According to PBE+U, FeAlGaF9 [No. 156] has a maximum local spin moment of 4.371 μ_B.
At the DFT-r2SCAN level, the (110) surface of beta-copper pyrophosphate (d_slab = 15.6 Å) shows a maximum local spin moment of 0.733 μ_B.
According to DFT-PBEsol, the (11-20) surface of EuZn2P2 [No. 164] (d_slab = 4.0 Å) has a maximum local spin moment of 6.745 μ_B.
According to DFT-PBE, substitutional cadmium on the lithium site (Cd_Li) in alpha-LiSiNO (substituted fraction x = 1/8) has a maximum local spin moment of 0.089 μ_B.
According to DFT-PBEsol, CoRu [P4/mmm] (remark: doubtful) has a maximum local spin moment of 0.372 μ_B.
At the DFT-HSE06 level, alpha-ferric oxide shows a maximum local spin moment of 4.263 μ_B. Experimentally, Fe2O3 (R-3c) has an ordered moment of 4.9 μB (α, for Fe).
According to DFT-r2SCAN, K2MnS2 [No. 72] has a maximum local spin moment of 4.311 μ_B. Measurements on K2MnS2 (Ibam) find an ordered moment of 2.279 μB (orthorhombic K2MnS2 type, single crystal, for Mn, 4 K, single-crystal neutron diffraction).
At the rVV10 level, a free-standing 2D crystal of CdCl2-type cobalt chloride [No. 166] (2 ML) shows a maximum local spin moment of 2.507 μ_B.
According to DFT-PBE, substitutional vanadium on the zirconium site in C15b ZrNi5 (substituted fraction x = 1/4) has a maximum local spin moment of 0.012 μ_B.
At the PBE+D2 level, FeAlF5 [Immm] shows a maximum local spin moment of 3.337 μ_B.
At the DFT-PBE level, AgCrSe2 (silver chromium diselenide) [No. 160] shows a maximum local spin moment of 2.799 μ_B. When it is measured, the ordered moment is 2.53 μB (hexagonal delafossite-type, polar R3m, for Cr, 1.5 K, neutron powder diffraction).
At the DFT-PBE level, the (10-10) surface of NiAs-type chromium monotelluride (d_slab = 7.2 Å) shows a maximum local spin moment of 3.456 μ_B.